DFT results

Q: What does r²SCAN give for TaC (tantalum carbide) [P-62m]?
A: The average volume per atom is 12.1 Å³/atom.
Experimentally, TaC (Fm-3m) has a volume of 11.04 Å³/atom (diffraction).

Q: What does MACE-MPA-0 (machine-learned potential) give for Co3PdC [Pm-3m]?
A: The average volume per atom is 10.6 Å³/atom.